- La2CoO4 [I4/mmm]: PBE calculated band gap 0.0 eV
- tetragonal BiILaNa [P4/mmm]: HSE06 calculated band gap 0.2 eV
- In₂S₃, nanosheet, with the lattice vectors of Sb₂S₃: HSEsol calculated band gap 2.6 eV
- cubic CuI₆K₂Sc [Fm-3m]: PBE calculated band gap 1.7 eV
- corundum-type In₂O₃: HSE06@PBE calculated band gap 2.6 eV [measured: optical gap 3.7 eV (corundum (α))]
- rhombohedral ordered Ge₀.₂₅Si₀.₇₅C [R3m], pressure: 5 GPa: GFN1-xTB (tight binding) calculated band gap 0.0 eV
- Be [P63/mmc], at 4 GPa: PBEsol calculated band gap 0.0 eV [measured: Be (P63/mmc) at ambient pressure: band gap 0 eV (a metal, no gap)]
- trigonal Ca₂HN [P-3m1], -1% uniaxial strain parallel to [0001]: PBE calculated band gap 1.7 eV
- ThGa2 [I41/amd], +1.6% biaxial strain in the (001) plane, other dimensions held: r2SCAN calculated band gap 0.0 eV [measured: unstrained ThGa2 (Cc type, tetragonal, I41/amd): band gap 0 eV (a metal, no gap)]
- tetragonal SSe₂TeZn₄ [I-4], [100] axis strained by +2.25%, remaining dimensions unchanged: GLLB-SC calculated band gap 1.9 eV
- trigonal CHfMoN [P3m1], (0001) in-plane biaxial strain of +3%, no out-of-plane cell relaxation: PBE calculated band gap 0.0 eV
- 1T-HfSe₂, +1.6% uniaxial strain parallel to [11-20]: GW (G0W0 from PBE) calculated band gap 0.9 eV [measured: unstrained HfSe2 (CdI2-type layered hexagonal, P-3m1): band gap 1.22 eV (single crystal, 300 K, optical absorption)]
- tetragonal CGeSi₂ [P-4m2], (001) plane strained biaxially by +2%: PBE calculated band gap 0.0 eV
- rhombohedral Cd₅S₆Zn [R3], (0001) plane strained biaxially by -2%: PBEsol calculated band gap 1.1 eV
- trigonal MoSTe [P3m1], (0001) plane strained biaxially by +1.6%: PBE+D3(BJ) calculated band gap 0.0 eV
- orthorhombic AgCoInSb [Pmn2₁], with the lattice vectors of CoAgAlSb: PW91 calculated band gap 0.0 eV
- Ba2YNbO6 [Fm-3m]: GW (G0W0 from PBE) calculated band gap 4.5 eV [measured: band gap 3.8 eV (powder, diffuse reflectance)]
- trigonal ordered Ti₀.₅Zr₀.₅S₂ [P3m1], +1.5% uniaxial strain parallel to [11-20]: HSE06 calculated band gap 1.0 eV
- SnSi2O6 [C2], at 1.5 GPa: PBE calculated band gap 3.3 eV
- Zr2SnPtS8 [C2/c]: PBE calculated band gap 0.7 eV
- trigonal SSe₄Te₃Zn₈ [P3m1]: LDA calculated band gap 0.3 eV
- tetragonal CaLa₂S₄ [I-42d], (001) plane strained biaxially by +1%: HSE06@PBE calculated band gap 3.2 eV [measured: unstrained CaLa2S4 (Th3P4 type, I-43d): band gap 2.7 eV (powder)]
- monoclinic Hf₂LaO₇Sc [C2], +0.8% uniaxial strain parallel to [010]: PBE calculated band gap 4.4 eV
- monoclinic KLaS₄Si [P2₁/m], (001) in-plane biaxial strain of +2.4%, no out-of-plane cell relaxation: HSE06@PBE calculated band gap 4.0 eV